{"formula": "CuPt-ordered InAlP2", "xc": "PET-MAD-S 1.6+D3(BJ) (machine-learned potential)", "volume per atom [A^3/atom]": 22.7}
{"formula": "NaLaO2", "sg": "I4_1/amd", "xc": "PBE", "volume per atom [A^3/atom]": 16.7}
{"formula": "InCu3O2", "sg": "P2", "case": "+3.6% (001) biaxial strain, out-of-plane dimension fixed", "xc": "PBE", "remark": "doubtful", "E_strain [meV per atom]": 11.59}
{"formula": "Ru5Pt3", "sg": "Pmm2", "xc": "PET-OMAD-S (machine-learned potential)", "minimum optical phonon frequency ω_min at the Γ point (imaginary modes negative) [cm⁻¹]": 78.58}
{"formula": "Pb5S3Te2", "sg": "I-4m2", "xc": "r2SCAN", "remark": "doubtful: it includes the strain energy of another functional's geometry", "formation energy per atom [eV per atom]": -0.36}
{"formula": "wurtzite InN", "xc": "r2SCAN+SOC", "remark": "doubtful: the gap is so narrow that the bands may be crossed or inverted", "calculated minimum direct energy gap [eV]": 0.067, "expt.": "band gap = 0.7 eV (approximate)"}
{"formula": "HfSnCl8", "sg": "P2", "xc": "PET-OMat-S+D3(BJ) (machine-learned potential)", "remark": "without LO-TO splitting", "highest phonon wavenumber at q = 0 (without LO–TO splitting) [cm⁻¹]": 378}
{"formula": "γ-HMnO2", "case": "external pressure of 16 GPa", "xc": "PBEsol", "magnetic moment per atom [μB per atom]": 0.00}
{"formula": "alpha-Si3N4", "case": "(0001) in-plane biaxial strain of -1%", "xc": "PET-OMat-S (machine-learned potential)", "E_strain [meV per atom]": 3.165, "⟨σ∥⟩ (tension positive) [GPa]": -4.765}
{"formula": "CdCl2", "sg": "R-3m", "xc": "r2SCAN+D3(BJ)", "minimum optical phonon frequency ω_min at the Γ point (imaginary modes negative) [cm⁻¹]": 136.8}
{"formula": "BaZrO2I2", "sg": "P4mm", "xc": "PBE+D3(BJ)", "formation energy per atom [eV per atom]": -2.47}
{"formula": "InAlO3", "sg": "P6_3/mmc", "xc": "rSCAN", "reciprocal of the direction-averaged inverse hole effective mass [m_0]": 1.490}
{"formula": "NbP", "sg": "I4_1md", "case": "ε_[001] = -1.5%, uniaxial", "xc": "PBEsol", "remark": "without LO-TO splitting", "highest phonon wavenumber at q = 0 (without LO–TO splitting) [cm⁻¹]": 397, "expt.": "unstrained NbP (non-centrosymmetric body-centred tetragonal (NbAs type), I41md): highest zone-centre phonon = 389.2 cm⁻¹ (single crystal, 300 K, polarized micro-Raman)"}
{"formula": "sarcopside-type Ni3P2O8", "case": "ε_[010] = +2%, uniaxial", "xc": "PBEsol", "remark": "doubtful", "reciprocal of the direction-averaged inverse hole effective mass [m_0]": 1.859, "maximum spin magnetic moment on a single atom [Bohr magnetons]": 1.615, "E_strain [meV per atom]": 2.161}
{"formula": "HgMg2SeTe2", "sg": "P3m1", "case": "(0001) in-plane biaxial strain of +2.4%", "xc": "PBEsol", "lattice parameter a [Å]": 4.581, "c-axis lattice parameter [Å]": 10.61, "density ρ [g/cc]": 5.023, "average nearest-neighbour interatomic distance [Å]": 2.710, "minimum distance from Hg to its nearest neighbors [Å]": 2.810, "longest Hg bond length in the first coordination shell [Å]": 2.827}
{"formula": "BaHg2SnO5", "sg": "P3m1", "case": "constrained to the PbHg2SnO5 lattice", "xc": "r2SCAN+D3(BJ)", "near-Fermi-level density of states (DOS, window half-width ≈ 0.2 eV) [states/eV per atom]": 0.425}